CsRbTa2O6 [C2/m] was studied in DFT (r2SCAN), where its ΔHf equals -2.9 eV per atom.
Within DFT (r²SCAN), the calcium manganese nitride CaMn2N2 [No. 71] (start: r²SCAN) is found to have a starting DFT (r2SCAN) gap for G0W0 of 0.43 eV.
the lutetium yttrium aluminum oxide Lu3YAl4O12 [No. 6] was studied in DD-r²SCANH with spin-orbit coupling, where its difference between the lowest direct and fundamental band gaps (E_dir − Eg) in DD-r2SCANH equals 0.05 eV.
the cesium manganese vanadium oxide CsMnVO4 [No. 216] was studied in r²SCAN+U, where its ΔHf equals -2.3 eV per atom.
Li3Co2(PO4)(P2O7) [P1] was studied in r²SCAN+U, where its maximum local moment m_max equals 2.60 μ_B, its magnetization equals 0.00 T and its ferromagnetic stabilization energy relative to the lowest competing magnetic order equals -3 meV per magnetic atom.
Within DFT (PBE), Li15Ga4 intermetallic [No. 166] is found to have a ΔHf of -0.2 eV per atom.
As measured, TlOH (phase not stated) has a formation enthalpy of -238.1 kJ/mol (298 K). TlOH [No. 164] was studied in rev-vdW-DF2, where its ΔHf equals -0.8 eV per atom.
When GaCu2Sc (Fm-3m) is measured, the volume is 14.59 Å³/atom (diffraction). L21 GaCu2Sc was studied in DFT (PBE), where its cell volume per atom equals 15 Å³ per atom.
the samarium manganese cobalt silicide SmMnCoSi2 [No. 119] was studied in DFT (r2SCAN), where its mass density equals 6.65 g/cm3, its decomposition energy (negative if stable) equals 20 meV per atom and its density of states at the Fermi level equals 0.17 per eV per atom.
MgNi2Ge [Fm-3m] was studied in DFT (r2SCAN), where its calculated band-gap energy equals 0.0 eV.
Within DFT (r2SCAN), Th2CoAuPb2 intermetallic [No. 122] is found to have a mass density of 12.06 g/cm3 and a cohesive energy (E_coh) of 4.77 eV per atom.
Within DFT (PBE), Cs2NaBiI6 [Fm-3m] is found to have a magnetic moment per atom of 0.0 Bohr magnetons per atom.
LaPdIn4 intermetallic [No. 63] was studied in DFT (r2SCAN), where its magnetic moment per atom equals 0.0 Bohr magnetons per atom.
Within DFT (r2SCAN), AcBiTe [I4/mmm] is found to have a magnetic moment per atom of 0.0 Bohr magnetons per atom.
Within DFT (r2SCAN), the gadolinium rhodium tin hydride GdRhSnH2 [No. 194] is found to have a bulk modulus of 103 GPa.
the scandium tantalum cobalt antimonide ScTaCo2Sb2 [No. 160] was studied in DFT (PBE), where its magnetic moment per atom equals 0.0 Bohr magnetons per atom.
the silver palladium chloride Ag2PdCl4 [No. 64] was studied in DFT (PBE), where its calculated band-gap energy equals 1.1 eV.
Within the learned potential PET-MAD, at its own relaxed structure and not DFT's, the barium calcium technetium oxide Ba4CaTc3O12 [No. 166] is found to have an equilibrium volume predicted by a machine-learned interatomic potential of 14.60 Å³ per atom, an E_f (MLIP energies, MLIP-relaxed geometries) of -2.472 eV per atom and an energy relative to competing phases from a machine-learning potential at its own optimized geometries of 45 meV per atom.
M'-TaLuO4 [No. 13] was studied in r²SCAN+U, where its ΔHf equals -3.6 eV per atom.
Within DFT (r2SCAN), the rubidium silver oxide Rb2AgO2 [No. 71] is found to have a magnetic moment per atom of 0.0 Bohr magnetons per atom.
the cesium copper chloride CsCuCl3 [No. 139] was studied in r²SCAN+rVV10, where its mass density equals 4.00 g/cm3 and its cohesive energy (E_coh) equals 3.24 eV per atom.
the lithium cadmium chloride LiCdCl3 [No. 166] was studied in HSE06+D3, where its magnetic moment per atom equals 0.0 Bohr magnetons per atom.
the thallium calcium hafnium fluoride TlCaHfF7 [No. 63] was studied in r²SCAN0, where its calculated band-gap energy equals 7.7 eV.
Within DFT (r2SCAN), TiPd2Zn intermetallic [No. 139] is found to have a calculated band-gap energy of 0.0 eV.